First-principles data

Formula, Space group, Case, Method, Remark, Result, lab value
As₂Ga₄PSb, No. 111, -, PBEsol, -, volume 23.4 Å³ per atom, -
C₂GeSn₃, No. 156, -, PBE, "doubtful: the k-mesh, or the interpolation on it, may be too coarse", density of states within about 0.2 eV of the Fermi level 0.248 states/eV per atom, -
alpha-Li₃N, -, "biaxial ε_∥ = -0.5%, (0001) plane", PBE, -, computed smallest direct gap 1.326 eV, -
macedonite (O₃PbTi), -, "biaxial ε_∥ = +1.2%, (100) plane", GW (G0W0 from PBE), -, computed band gap 3.26 eV, -
MoSe₄W, No. 59, -, HSEsol, -, computed band gap 1.26 eV, "Mo0.5W0.5Se2 (monolayer, P63/mmc): optical gap = 1.57 eV (monolayer, 300 K, photoluminescence)"
Cu2SSe, P3m1, "+1.5% uniaxial strain along [0001], other dimensions held", LDA, -, density of states within about 0.4 eV of the Fermi level 0.352 states/eV per atom, -
Mo3ReSe8, Pmm2, on the lattice of Mo3ReS8, TPSS, -, density of states within about 0.4 eV of the Fermi level 0.226 states/eV per atom, -
K3CrF7, P4/mbm, spins ferromagnetic, PBE, -, largest spin moment on one atom 1.875 μB, -
HfLaNO₂, No. 51, -, SevenNet-0 (machine-learned potential), -, volume 14.2 Å³ per atom, -
NaOSY, No. 25, -, WC, -, computed band gap 1.92 eV, -
CdHg₃Se₄, No. 215, -, r2SCAN, -, volume 29.5 Å³ per atom, -
GeN₂Zn, No. 160, -, PBE+D3, without LO-TO splitting, highest zone-center phonon frequency 735 cm⁻¹, "GeN2Zn (Pna21): highest zone-centre phonon = 785.9 cm⁻¹ (single crystal, polarized micro-Raman)"
L12 AuTi₃, -, -, revPBE, -, density of states within about 0.2 eV of the Fermi level 1.689 states/eV per atom; shear modulus (Hill average) 29.16 GPa; Young's modulus (Hill average) 81.19 GPa; elastic constant C11 155.9 GPa; elastic constant C12 110.1 GPa; elastic constant C44 34.30 GPa, -
PbVCSn, Pmm2, at 10 GPa, PBE, -, volume 19.0 Å³ per atom, -
HfO₈Ti₂W, No. 6, -, SevenNet-0 (machine-learned potential), -, volume 11.6 Å³ per atom, -
CN₅Nb₅Zr, No. 99, -, MACE-MPA-0 (machine-learned potential), -, lowest optical phonon at the zone centre (negative if imaginary) 43.43 cm⁻¹, -
Ge₈Mo₃Ti, No. 6, uniaxial strain ∥ [100]: -2%, PET-OMAD-S (machine-learned potential), -, "energy relative to the unstrained cell 4.040 meV/atom; uniaxial stress, positive in tension -4.191 GPa", -
GeSn₂Te₃, No. 164, -, PBE, -, formation energy -0.21 eV per atom, -
CdF₂, -, "atomically thin sheet, +2% in-plane biaxial strain", LDA, -, ionization potential 8.74 eV, -
PbHfCSn, R3m, -, LDA, -, volume 22.1 Å³ per atom, -
Hf₃O₈Ti, No. 123, external pressure of 20 GPa, PBE, -, volume 9.9 Å³ per atom, -
Hf₂S₆Zr, No. 12, -, PBE+D3(BJ), -, volume 21.6 Å³ per atom, -
Ti3N2O3, Cm, -, HSEsol, -, computed smallest direct gap 2.861 eV, -
CdF₂I₂K₂, No. 123, -, LDA, -, volume 27.2 Å³ per atom, -
Na2Te, Fm-3m, -, PET-OMat-S (machine-learned potential), -, bulk modulus 20 GPa, -
Cd₂SSe, No. 156, -, PBE, -, formation energy -0.64 eV per atom, -
AsBInSb, No. 25, -, PBEsol, -, density of states within about 0.2 eV of the Fermi level 0.486 states/eV per atom; mean Fermi velocity 6.643 10⁵ m/s, -
CdSe₂Sn, -, atomically thin sheet, PBEsol, -, hole mass (harmonic mean over directions) 0.666 m_e, -
Ca₂O₆SnTi, No. 25, -, PBE, doubtful: it includes the strain energy of another functional's geometry, formation energy -2.57 eV per atom, -
matlockite-type BaClF, No. 129, -, r2SCAN, -, computed band gap 5.95 eV, -
Ca2ZnAs2, I4/mmm, -, PBEsol+D3(BJ), without LO-TO splitting, highest zone-center phonon frequency 339 cm⁻¹, -
Na5LiSe6, P-62m, at 6 GPa, SCAN, "doubtful: the k-mesh, or the interpolation on it, may be too coarse", density of states within about 0.4 eV of the Fermi level 0.245 states/eV per atom, -